Simulation summary

Compound & Space group & Method & Remark & Atomic volume [A^3/atom] & measured \\
\hline
Ti$_{6}$W$_{3}$Ni$_{2}$Pd & Immm & PBEsol & - & 14.5 & - \\
NiGe (nickel monogermanide) & Pm$\bar{3}$m & r²SCAN & - & 12.7 & NiGe (Pnma): volume 13.40 Å³/atom (diffraction) \\
CoPt & Pmma & HISS & not the ground state & 14.3 & CoPt (P4/mmm): volume 13.34 Å³/atom (diffraction) \\
BePbSb$_{2}$ & I$\bar{4}$2d & HSEsol & - & 28.2 & - \\